Calculated properties

With SevenNet-0 (machine-learned potential), we obtain for Co3Cu in P-6m2, #187 a shear modulus (Hill average) of 49.53 GPa, a Young's modulus (Hill average) of 135.5 GPa, an elastic constant C11 of 329.1 GPa, an elastic constant C12 of 182.5 GPa, an elastic constant C13 of 79.29 GPa and an elastic constant C33 of 250.9 GPa.
With PET-MAD-S 1.6 (machine-learned potential), we obtain for La2TiN2S2 in P-6m2 a shear modulus (Hill average) of 28.66 GPa, a Young's modulus (Hill average) of 78.76 GPa, an elastic constant C11 of 159.2 GPa, an elastic constant C12 of 105.1 GPa, an elastic constant C13 of 26.65 GPa and an elastic constant C33 of 308.2 GPa.
With PET-OMat-S (machine-learned potential), we obtain for NiCoIrAl3 in P4mm, #99 a shear modulus (Hill average) of 93.49 GPa, a Young's modulus (Hill average) of 239.6 GPa, an elastic constant C11 of 272.4 GPa, an elastic constant C12 of 133.9 GPa, an elastic constant C13 of 144.3 GPa and an elastic constant C33 of 253.4 GPa.
Calculations on Au3Cu5In8 in P-3m1, #164 with SevenNet-0 (machine-learned potential) yield a shear modulus (Hill average) of 14.62 GPa, a Young's modulus (Hill average) of 40.94 GPa, an elastic constant C11 of 78.81 GPa, an elastic constant C12 of 61.60 GPa, an elastic constant C13 of 56.39 GPa and an elastic constant C33 of 115.4 GPa.
Calculations on Cd2ZnTe3 in Imm2, #44 with PET-OMAD-S+D3(BJ) (machine-learned potential) yield a shear modulus (Hill average) of 16.29 GPa, a Young's modulus (Hill average) of 43.88 GPa, a Poisson's ratio (Hill average) of 0.347, a longitudinal speed of sound in a polycrystal of 3.390 km/s, a transverse speed of sound in a polycrystal of 1.642 km/s and an elastic Debye temperature of 175.2 K.
With PET-OMat-S (machine-learned potential), we obtain for LiInS2 in R3m, #160 a shear modulus (Hill average) of 15.17 GPa, a Young's modulus (Hill average) of 39.32 GPa, an elastic constant C11 of 69.07 GPa, an elastic constant C12 of 29.65 GPa, an elastic constant C13 of 14.34 GPa and an elastic constant C33 of 45.30 GPa.
With PBEsol, we obtain for ordered Cd0.5Hg0.5Se in P-4m2, #115 (remark: doubtful) a shear modulus (Hill average) of 13.47 GPa, a Young's modulus (Hill average) of 37.18 GPa, an elastic constant C11 of 74.90 GPa, an elastic constant C12 of 33.92 GPa, an elastic constant C13 of 46.71 GPa and an elastic constant C33 of 61.50 GPa.
Calculations on Ti2Sn3O10 in Cmmm with MACE-MPA-0 (machine-learned potential) yield a shear modulus (Hill average) of 89.88 GPa, a Young's modulus (Hill average) of 231.0 GPa, an energy relative to the Cmm2 order of -0.880 meV/atom, a Poisson's ratio (Hill average) of 0.285, a longitudinal speed of sound in a polycrystal of 7.212 km/s and a transverse speed of sound in a polycrystal of 3.956 km/s.
With PET-OMat-S (machine-learned potential), we obtain for ZrNbCu2 in Pmma a shear modulus (Hill average) of 25.82 GPa and a Young's modulus (Hill average) of 72.71 GPa.
With LDA, we obtain for CsHgSb in P6_3/mmc, #194 a shear modulus (Hill average) of 14.22 GPa, a Young's modulus (Hill average) of 36.37 GPa, an elastic constant C11 of 65.72 GPa, an elastic constant C12 of 34.96 GPa, an elastic constant C13 of 10.48 GPa and an elastic constant C33 of 31.30 GPa.
With PBE, we obtain for B3 AlP a shear modulus (Hill average) of 46.81 GPa, a Young's modulus (Hill average) of 118.1 GPa, an elastic constant C11 of 125.4 GPa, an elastic constant C12 of 61.29 GPa and an elastic constant C44 of 60.32 GPa.
With MACE-MPA-0 (machine-learned potential), we obtain for Na2TaNbO6 in R-3, #148 a shear modulus (Hill average) of 52.53 GPa, a Young's modulus (Hill average) of 139.3 GPa, an elastic constant C11 of 252.2 GPa, an elastic constant C12 of 68.04 GPa, an elastic constant C13 of 81.52 GPa and an elastic constant C33 of 236.2 GPa.
With rev-vdW-DF2, we obtain for BaAl2Te4 in I422, #97 a shear modulus (Hill average) of 16.42 GPa, a Young's modulus (Hill average) of 40.83 GPa, an elastic constant C11 of 39.20 GPa, an elastic constant C12 of 18.40 GPa and an elastic constant C13 of 15.73 GPa.
With SevenNet-l3i5 (machine-learned potential), we obtain for alpha-quartz SiO2 in P3221 a shear modulus (Hill average) of 40.72 GPa, a Young's modulus (Hill average) of 84.68 GPa, an elastic constant C11 of 80.14 GPa, an elastic constant C12 of -1.43 GPa, an elastic constant C13 of 8.17 GPa and an elastic constant C33 of 87.19 GPa. When it is measured, the shear modulus is 44.1 GPa (single crystal, Hill average of measured single-crystal constants), the Young's modulus is 76 GPa (quartz, single crystal, whisker, along whisker axis), the C11 is 86.8 GPa (quartz, trigonal, single crystal, 298 K), the C12 is 6.87 GPa (at 303 K, by resonant ultrasound spectroscopy, on single crystals), the C13 is 11.9 GPa (experiment quoted from Kushibiki et al.) and the C33 is 107.2 GPa (quartz, single crystal, 293 K).
Calculations on cubic perovskite PbSnO3 in Pm-3m, #221 with PET-MAD-S 1.6 (machine-learned potential) yield a shear modulus (Hill average) of 88.46 GPa, a Young's modulus (Hill average) of 225.3 GPa, an elastic constant C11 of 299.8 GPa, an elastic constant C12 of 99.02 GPa and an elastic constant C44 of 81.28 GPa.
Calculations on Ga2AlP3 in I-4m2, #119 with MACE-MPA-0 (machine-learned potential) yield a shear modulus (Hill average) of 42.37 GPa, a Young's modulus (Hill average) of 109.1 GPa, an elastic constant C11 of 150.5 GPa, an elastic constant C12 of 39.01 GPa, an elastic constant C13 of 66.65 GPa and an elastic constant C33 of 123.7 GPa.